With HSE06+D3(BJ), we obtain for HfPtVS6 (P312, No. 149) a net spin moment of 0.11 μB/atom.
With GGA-PBEsol, we obtain for MgCdTe2 (P-4m2, No. 115) a direction-averaged hole mass mh (harmonic mean) of 0.282 mₑ, a GH of 12.82 GPa, a Hill-averaged Young's modulus of 34.65 GPa, a second-order elastic constant C11 of 60.24 GPa and a second-order elastic constant C12 of 23.66 GPa.
Calculations on SrCaSnPbTe4 (P2/m, No. 10) (uniaxially strained by +3% along [010], zero transverse strain) with HSE yield an avg. NN distance rNN of 3.232 Å, a shortest Pb–neighbor distance in the first coordination shell of 3.297 Å and a distance from lead to the furthest atom in its first coordination sphere of 3.333 Å.
Calculations on TaSe5 (Cmcm, No. 63) ((100) in-plane biaxial strain of +0.5%) with mBEEF yield a DOS near EF (about ±0.4 eV) of 0.313 states/eV per atom.
With r²SCAN, we obtain for Pb4SnS2Se3 (R3m, No. 160) a formation energy of -0.62 eV atom⁻¹.
Calculations on W4Ni3 (P6/mmm, No. 191) with GGA-PBEsol yield a DOS near EF (about ±0.2 eV) of 1.135 states/eV per atom, a GH of 82.84 GPa, a Hill-averaged Young's modulus of 227.5 GPa, a second-order elastic constant C11 of 407.1 GPa, a second-order elastic constant C12 of 329.9 GPa and a second-order elastic constant C13 of 153.8 GPa.
With r²SCAN, we obtain for Rb2KAg3Sb2 (R-3m) (+1% biaxial strain in the (10-10) plane) a strain-induced change in total energy of 0.525 meV/atom and an average in-plane stress (tensile positive) of 0.253 GPa.
Calculations on Pb3Hg3S2Se4 (Cm) with SevenNet-l3i5 (machine-learned potential) yield an atomic volume of 33.0 Å³/atom.
With rVV10, we obtain for C14H8S2 (P2_1/c, No. 14) a direction-averaged hole mass mh (harmonic mean) of 2.505 mₑ, a GH of 5.43 GPa, a Hill-averaged Young's modulus of 14.42 GPa and a Hill-averaged Poisson ratio of 0.328.
With WC, we obtain for BiVF6 (R-3) (remark: doubtful: it relaxed to a cell whose proportions differ from the given one's by over 8%) a net spin moment of 0.25 μB/atom.
Calculations on MnRu2As (P4/mmm, No. 123) (magnetic ordering: UUD) with HISS yield a DOS near EF (about ±0.4 eV) of 0.359 states/eV per atom, a spin polarization near EF of 17.86 % and a maximum site-projected spin moment of 4.112 μB.
With rev-vdW-DF2, we obtain for Ta2WTe3S3 (Cm, No. 8) a DOS near EF (about ±0.2 eV) of 0.300 states/eV per atom.
With optB88-vdW, we obtain for CrNbF6 (P4/mmm) (spins ferromagnetic) (remark: doubtful: the cell isn't fully relaxed) a formation energy of -2.83 eV atom⁻¹.
With GGA-PBEsol, we obtain for rock salt zirconium nitride (Fm-3m, No. 225) a bulk modulus of 271 GPa. In the lab, it shows a bulk modulus of 248 GPa.
Calculations on ZnAl2SnN4 (Pm, No. 6) (ordered Pm structure with 62% unlike-atom pairs) with r²SCAN yield an atomic volume of 11.9 Å³/atom.
Calculations on BaSrAu2O8 (P1, No. 1) with r²SCAN yield a calculated electronic band gap of 0.79 eV.